Within PET-OMAD-S (machine-learned potential), Ti2Nb2MoN5 (Cm) is found to have a cell volume per atom of 9.9 Å³/atom. Gd2Au2GaP (P-6m2, #187) was studied in SevenNet-0 (machine-learned potential), where its cell volume per atom equals 21.5 Å³/atom. Within SevenNet-l3i5 (machine-learned potential), ScVZn2 (P4/mmm, #123) (remark: without LO-TO splitting) is found to have a highest optical phonon frequency at Γ of 252 cm-1. Within PBEsol, Au2CuInSn4 (Pmn21, #31) is found to have a cell volume per atom of 22.9 Å³/atom. Within LDA, Pt2Pd3Ge2Sn3 (P3m1, #156) is found to have a D(E) averaged from about 0.2 eV below to about 0.2 eV above EF of 0.447 states/eV per atom. Ge-IV was studied in PET-OMAD-S (machine-learned potential) (remark: without LO-TO splitting), where its highest optical phonon frequency at Γ equals 250 cm-1. In experiments on Ge (diamond cubic, Fd-3m), the highest zone-centre phonon is 300.5 cm⁻¹ (300 K, micro-Raman spectroscopy). Within vdW-DF2, rhombohedral double perovskite Ba2BiTaO6 (-3% biaxial strain parallel to (0001)) is found to have a hole effective mass mh* harmonically averaged over directions of 0.454 m_0, an elastic strain energy of 20.33 meV/atom and an avg. in-plane stress (+ = tension) of -6.269 GPa. CoAgZn2 (P4/mmm, #123) (ε_biax = +1% in the (001) plane, all other strains zero) was studied in PBE, where its ⟨dNN⟩ equals 2.587 Å, its smallest first-neighbour distance of zinc equals 2.505 Å and its maximum distance from Zn to its first-shell neighbors equals 2.893 Å. Mg2TiSiO6 (R3, #146) was studied in LDA, where its effective mass of electrons equals 2.04 m_0. Pt3NiSi8 (Cmmm) (at 5 GPa) was studied in PBE, where its calculated bandgap energy equals 0.00 eV. MgGeO2 (Pm) was studied in HSE06@PBE, where its calculated bandgap energy equals 2.20 eV. Within MACE-MPA-0 (machine-learned potential), PbCaRuO4 (I4mm, #107) is found to have a cell volume per atom of 13.6 Å³/atom. Within PBEsol, KBiHf2O6 (P4/mmm) is found to have a mass per unit volume of 8.465 g/cm³ and an a-axis lattice constant of 4.092 Å. Within PET-OMAD-S+D3(BJ) (machine-learned potential), Sb2S3 (R-3m, #166) (-1% biaxial strain parallel to (0001)) is found to have a cell volume per atom of 22.1 Å³/atom. Experiment gives unstrained Sb2S3 (Pnma) a volume of 24.30 Å³/atom (diffraction). ordered Hf0.5Zr0.5O2 (R-3m, #166) (under an applied pressure of 1.5 GPa) was studied in HSE06@PBE, where its calculated min. direct gap equals 5.573 eV. ordered In0.5Ga0.5P0.5As0.5 (P3m1, #156) (-1% strain applied along the [0001] axis) was studied in PBE, where its calculated min. direct gap equals 0.163 eV. Within LDA, CdB4Ga (Pmmm, #47) (remark: doubtful: it includes the strain energy of another functional's geometry) is found to have an E_f of 0.52 eV/atom. rutile-type VF2 (+1% biaxial strain parallel to (001)) was studied in PW91, where its total magnetic moment per atom equals 1.00 Bohr magnetons per atom. Within PBEsol, Pd6AlBBi (P-6) (-3.6% uniaxial strain along [0001]) is found to have a cell volume per atom of 14.6 Å³/atom. FeCo6 (R-3m) (+0.75% biaxial strain in the (0001) plane) was studied in PET-OMat-S (machine-learned potential), where its cell volume per atom equals 11.1 Å³/atom. Within MACE-MPA-0 (machine-learned potential), TiVO4 (Pmc21, #26) (+1% biaxial strain parallel to (001)) is found to have a cell volume per atom of 17.1 Å³/atom. Within r2SCAN, TiAl (P-6m2, #187) (ε_biax = +1.6% in the (11-20) plane, all other strains zero) (remark: without LO-TO splitting) is found to have a highest optical phonon frequency at Γ of 330 cm-1. Within LDA, Fe2CoNi (Pmmm) (-2% biaxial strain in the (001) plane) (remark: doubtful) is found to have an elastic strain energy of 14.58 meV/atom. PdTe2 (P-3m1, #164) (ε_biax = -3% in the (0001) plane, all other strains zero) was studied in PBE, where its calculated bandgap energy equals 0.00 eV. When unstrained PdTe2 (P-3m1) is measured, the band gap is 0 eV (a metal, no gap).